When a (010)-oriented surface of Ca2Ni in No. 62 (9.9 Å film) is calculated with OFR2, the density of states within about 0.2 eV of the Fermi energy is 0.884 states/eV per atom.

When a (11-20)-oriented surface of InAlBP3 in No. 156 (5.6 Å film) is calculated with HSE06, the nearest-neighbor distance averaged over all atoms is 2.168 Å, the distance between the top and bottom atomic planes of the slab is 4.722 Å and the smallest interatomic separation is 1.840 Å.

We ran r²SCAN on Pd6In5Sn3 in Cm and found that its D_calc is 8.836 g/cm3, its nearest-neighbor distance averaged over all atoms is 2.718 Å, its lattice parameter a is 19.52 Å, its b-axis length is 4.156 Å, its cell parameter along the c axis is 7.327 Å and its conventional unit cell angle β is 97.40 degrees.

When the (100) surface of Na3CrO4 in I-42m (12.5 Å film) is calculated with GAM, the theoretical band gap is 0.00 eV.

We ran PBEsol on a (010)-oriented surface of LaZn2GaGe in No. 44 (8.6 Å film) and found that its surface energy per unit area is 1.03 J m⁻².

We ran rVV10 on Pb substituting for As (3-fold site) in As4Se3 (tetraarsenic triselenide) in No. 166 (1 in 28) and found that its lattice parameter a is 3.882 Å, its cell parameter along the c axis is 39.27 Å, its mean distance between the dopant and its 3 nearest neighbours is 2.876 Å and its atomic volume change ΔΩ/Ω_0 is 1.545 %.

When a (010)-oriented surface of Bi2O3 (bismuth oxide) in No. 60 (10.4 Å film) is calculated with r2SCAN+D4 (remark: doubtful: it includes the strain energy of another functional's geometry), the surface energy per unit area is 0.38 J m⁻².

When Ru4FeAl3 in No. 123 is calculated with HSE06, the density of states within about 0.4 eV of the Fermi energy is 0.456 states/eV per atom and the largest local spin magnetic moment μ_spin is 3.293 Bohr magnetons.

When a neutral Ga-site vacancy in MnGaAl in No. 131 (24-atom cell, from the pure elements) is calculated with PET-OMat-S (machine-learned potential), the formation energy E_f is 2.67 eV.

We ran r2SCAN+D3(BJ)-ATM on a two-dimensional structure of Y2O2BrI in No. 99 (2 layers) and found that its energy of cleavage is 0.23 J m⁻².

We ran r²SCAN on the (010) surface of Ba2Ag2Sn in C2/c (12.6 Å film) (remark: doubtful) and found that its E_vac − E_F is 2.70 eV.

When a (010)-oriented surface of MgZnSe2 in No. 33 (8.2 Å film) is calculated with r²SCAN, the ionization potential is 6.36 eV.

When a (100)-oriented surface of BeCd3S4 in No. 121 (5.6 Å film) is calculated with HSEsol, the ionization potential is 6.34 eV.

We ran r²SCAN on the (100) surface of Ta3TiC4 in I4/mmm (11.0 Å film) and found that its E_vac − E_F is 3.54 eV.

We ran r²SCAN on MgCrGaS4 in No. 74 and found that its theoretical largest eigenvalue gap in the neighborhood of the Fermi level is 1.177 eV and its theoretical E_LUMO − E_HOMO is 1.177 eV.

When FeIr5In4 in No. 123 is calculated with HSE06, the net magnetization is 0.44 Bohr magnetons per atom.

When Te substituting for Cl (site 1 of 2) in Zr6NiCl15 in Im-3m (1 in 30) is calculated with BEEF-vdW, the density of states within about 0.4 eV of the Fermi energy is 0.319 states/eV per atom.

When a (010)-oriented surface of In4Sn5 in No. 12 (4.8 Å film) is calculated with HSEsol, the theoretical band gap is 0.00 eV.

We ran r²SCAN on a (10-10)-oriented surface of YbCdSn in No. 189 (12.9 Å film) and found that its surface energy per unit area is 0.94 J m⁻².

When RbKMn2Cl6 in Cmmm is calculated with HSE06, the largest local spin magnetic moment μ_spin is 4.500 Bohr magnetons.

We ran sX-LDA on a (010)-oriented surface of SnO (tin monoxide) in No. 19 (5.4 Å film) and found that its EA is 3.21 eV. In the lab, SnO (P4/nmm) shows an electron affinity of 3.8 eV (printed film about 4 nm thick, UPS).

When neutral Ti on the Al site (next to 6 Al, 3 Nb and 3 Ti) in Ti5NbAl2C4 in No. 156 (48-atom cell, from the pure elements) is calculated with PBEsol, the formation energy E_f is 1.16 eV.

When CoPd5HfGe4 in Amm2 is calculated with PBEsol, the cell volume per atom is 15.1 Å3/atom.

When a sheet of MoTlOI4 in C2 (2 layers) is calculated with TASK (remark: not the ground state), the net magnetization is 0.14 Bohr magnetons per atom.

When a (110)-oriented surface of Hf2ZrC3 in No. 139 (6.9 Å film) is calculated with vdW-DF3-opt2, the density of states within about 0.2 eV of the Fermi energy is 0.178 states/eV per atom.

When MgAg3Ga3 in No. 148 is calculated with r²SCAN, the density of states within about 0.4 eV of the Fermi energy is 0.230 states/eV per atom.

We ran r²SCAN on SrCa3Au2Zn6 in No. 6 and found that its average distance from Ca to its 16 nearest neighbors is 3.372 Å and its average distance from Sr to its 16 nearest neighbors is 3.417 Å.

When a (101)-oriented surface of Pt3Ga in No. 140 (6.7 Å film) is calculated with rev-vdW-DF2 (remark: doubtful: the cells may differ in a second way, such as a distortion that only some of them made, so their differences needn't come from the stated change), the E_vac − E_F is 5.45 eV.

We ran HISS on the (100) surface of K2LiScCl6 in I4/m (13.8 Å film) and found that its theoretical smallest direct gap is 5.694 eV.

When TiTe in P-6m2 is calculated with r²SCAN, the cell volume per atom is 21.2 Å3/atom. Experiment gives TiTe (P63/mmc) a volume of 20.34 Å³/atom (diffraction).

We ran PBEsol+DMFT on Fe substituting for Mg in MgC2 (magnesium acetylide) in No. 136 (1 in 16) and found that its long-time d-shell moment in the paramagnet (maximum over sites) is 2.053 Bohr magnetons and its maximum instantaneous local moment of a d shell is 2.302 Bohr magnetons.

We ran r2SCAN+rVV10 on Hf3CoGa3 in No. 12 and found that its cell volume per atom is 17.0 Å3/atom.